DFT results

Compound & Space group & Case & experiment & Functional & Remark & Result \\
\hline
tetragonal Nb$_3$FeRh$_2$ & P4/mmm, #123 & - & - & PET-OMat-S (machine-learned potential) & - & volume 15.5 Å³ per atom \\
monoclinic ordered Pb$_2$SnSTe$_{1.5}$Se$_{0.5}$ & C2, #5 & - & - & HSE12 & doubtful & electron effective mass 0.16 electron masses \\
orthorhombic Zn$_3$RhGa$_2$ & Immm, #71 & - & - & MACE-MPA-0 (machine-learned potential) & - & volume 16.5 Å³ per atom \\
half-Heusler MgNiSb & F-43m & - & - & r2SCAN meta-GGA & - & electron-phonon coupling constant λ 0.274; electrons' mean free path at 300 K 13.22 nm \\
orthorhombic Au$_3$Zn$_2$Al & Cmmm, #65 & at p = 7.5 GPa & - & TASK & - & computed band gap 0.00 eV \\
Ca2SiGeO6 & Fm-3m & - & - & HSE06 hybrid DFT & - & computed smallest direct gap 4.066 eV \\
BaScSiF & P4/nmm & - & - & HSE06 hybrid DFT & - & lowest optical phonon at the zone centre (negative if imaginary) 61.39 cm⁻¹ \\
cubic polonium dioxide & Fm$\bar{3}$m, #225 & (001) plane strained biaxially by +3% & - & LDA+SOC & - & lowest optical phonon at the zone centre (negative if imaginary) 45.90 cm⁻¹ \\
rhombohedral cadmium cyanamide & R$\bar{3}$m, #166 & - & a = 3.532, c = 14.555 Å (diffraction) & DFT (PBEsol) & - & lattice constant a 3.535 Å; lattice constant c 14.53 Å; density 4.827 g/cm³; mean distance to the nearest neighbour 1.517 Å; mean distance from Cd to its 6 nearest neighbours 2.361 Å \\
tetragonal Cs$_2$NiF$_5$ & P4/mmm, #123 & - & - & HISS & - & computed band gap 4.77 eV \\
hexagonal cobalt(II) telluride & P6$_3$/mmc, #194 & lattice parameters set to CrTe values & - & MS-PBEl & - & density of states within about 0.2 eV of the Fermi level 0.923 states/eV per atom; mean Fermi velocity 3.277 10⁵ m/s; spin polarisation near the Fermi level -13.30 %; largest spin moment on one atom 1.655 μB \\
tetragonal La$_3$SnC & I4mm, #107 & - & - & r2SCAN meta-GGA & doubtful: it relaxed to a cell whose proportions differ from the given one's by over 8% & formation energy -0.45 eV per atom \\
hexagonal SrGaSi & P$\bar{6}$m2, #187 & - & - & WC & - & resistivity times mean free path, ρλ (in the basal plane) 15.63 10⁻¹⁶ Ω m²; resistivity times mean free path, ρλ (along c) 32.97 10⁻¹⁶ Ω m² \\
cubic RhIr$_7$ & Fm$\bar{3}$m, #225 & - & - & DFT (PBEsol) & - & volume 14.0 Å³ per atom \\
PtRh2Ga & Cmmm & - & - & HSE03 & - & density of states within about 0.2 eV of the Fermi level 0.613 states/eV per atom; mean Fermi velocity 5.243 10⁵ m/s \\
monoclinic Hg$_2$Ag$_3$ & C2/m, #12 & - & - & DFT (PBEsol) & - & volume 18.3 Å³ per atom \\
monoclinic LuAlCl$_6$ & C2, #5 & - & - & rVV10 & - & volume 25.4 Å³ per atom \\
tetragonal Fe$_6$ZnSi & P4/mmm, #123 & - & - & HSE06 hybrid DFT & without LO-TO splitting & highest zone-center phonon 301 cm⁻¹ \\
rhombohedral Na$_2$ScO$_6$I & R$\bar{3}$, #148 & - & - & rVV10 & - & lowest optical phonon at the zone centre (negative if imaginary) 74.09 cm⁻¹ \\
NbMoS3Se & P3m1 & +1.5% uniaxial strain along [11-20] & - & DFT-LDA & - & computed band gap 0.00 eV \\
monoclinic K$_2$HOCl & P2$_1$/m, #11 & - & - & r2SCAN+D4 & doubtful & hole mass (harmonic mean over directions) 3.594 m_e \\
orthorhombic ZrTaCoSi$_2$ & F222, #22 & - & - & HSE06 hybrid DFT & doubtful & volume 16.0 Å³ per atom \\
InGaAlBAs2N2 & P1 & - & - & PET-MAD-S 1.6 (machine-learned potential) & - & volume 15.5 Å³ per atom \\
tetragonal W$_2$Au$_3$Zn & P4/mmm, #123 & - & - & MVS & - & density of states within about 0.2 eV of the Fermi level 0.619 states/eV per atom \\